First-principles data

crystal	space group	theory	result	measured
sodium manganese gallium oxide (NaMn$_{2}$GaO$_{4}$)	No. 121	r²SCAN+U	formation energy -2.02 eV per atom	-
Zn2NiCo2Se5	P-4m2	r²SCAN	magnetic moment 0.00 μB per atom	-
Mn6NiZnSn	P3m1	r²SCAN	strain at the best simple match to Co(0001) that keeps its symmetry 2.3 %	-
manganese silicon nitride	No. 33	r²SCAN	largest atomic moment 3.86 μB; magnetisation 0.00 T; lead of parallel spins over the best other order -264 meV per magnetic atom	-
zinc platinocyanide	No. 132	r²SCAN	magnetic moment 0.00 μB per atom	-
Mn$_{4}$Ni$_{5}$Be intermetallic	No. 123	r²SCAN	strain at the best match to Si(001) that keeps its symmetry 5.1 %; smallest cell that fits Si(001) within 2% 59 Å²; strain at the best simple match to Si(001) that keeps its symmetry 5.1 %; strain at the best simple match to Si(001) 5.1 %	-
sodium manganese oxide (Na$_{2}$Mn$_{8}$O$_{9}$)	No. 119	r²SCAN	largest atomic moment 3.91 μB; magnetisation 0.00 T; lead of parallel spins over the best other order -244 meV per magnetic atom	-
tribarium silicate	No. 140	r²SCAN	volume 16.7 Å³ per atom	volume = 16.62 Å³/atom (diffraction)
sodium manganese iron oxide (NaMn$_{2}$FeO$_{4}$)	No. 121	r²SCAN	magnetic moment 0.62 μB per atom	-
La$_{2}$Mn$_{2}$O$_{3}$Se$_{2}$	No. 139	r²SCAN	formation energy -2.54 eV per atom	-
MnSbO	No. 129	r²SCAN+rVV10	formation energy -1.15 eV per atom	-
wurtzite lithium bromide	No. 186	HSE	calculated least direct gap 6.15 eV	LiBr (Fm-3m): band gap = 7.6 eV
thorium manganese silicide (ThMn$_{2}$Si$_{2}$)	No. 139	r²SCAN	strain at the best match to Fe(001) that keeps its symmetry 0.3 %; smallest cell that fits Fe(001) within 2% 16 Å²; strain at the best simple match to Fe(001) that keeps its symmetry 0.3 %; strain at the best simple match to Fe(001) 0.3 %	-
CsCl-type MnRh	-	r²SCAN, by a search for non-collinear orders	net moment with spins free to turn 0.00 μB per formula unit	-
ordered Hf$_{0.5}$Ti$_{0.5}$OsP	No. 189	r²SCAN	magnetic moment 0.00 μB per atom	-
B2 LuIr	No. 221	r²SCAN	density 16.43 g/cm³; energy above competing phases -99 meV/atom; cohesive energy 6.74 eV/atom; states at Fermi level 0.31 per eV per atom	-
BaAl2O4	I-4	r²SCAN	volume 15.9 Å³ per atom	BaAl2O4 (P6322): volume = 14.82 Å³/atom (diffraction)
wurtzite manganous oxide	No. 186	r²SCAN+U	magnetic moment 0.00 μB per atom	-
lanthanum manganese oxide (LaMn$_{2}$O$_{6}$)	No. 162	r²SCAN	calculated band gap 0.00 eV	-
strontium iron arsenide	No. 139	r²SCAN	density 5.80 g/cm³; cohesive energy 4.02 eV/atom; states at Fermi level 0.083 per eV per atom	density = 6.098 g/cm³ (ThCr2Si2 type, single crystal, 250 K, single-crystal x-ray diffraction)
calcium manganese silicide (CaMn$_{2}$Si$_{2}$)	No. 139	GGA-PBE	formation energy -0.40 eV per atom	-
manganese cobalt beryllium silicide (MnCo$_{5}$BeSi)	No. 123	r²SCAN	strain at the best match to Si(001) that keeps its symmetry 1.2 %; smallest cell that fits Si(001) within 2% 15 Å²; strain at the best simple match to Si(001) that keeps its symmetry 1.2 %; strain at the best simple match to Si(001) 1.2 %	-
CsCl-type cobalt monosilicide	-	r²SCAN	volume 10.6 Å³ per atom	-
calcium magnesium manganese silicide (CaMgMn$_{2}$Si$_{2}$)	No. 99	r²SCAN	volume 18.8 Å³ per atom	-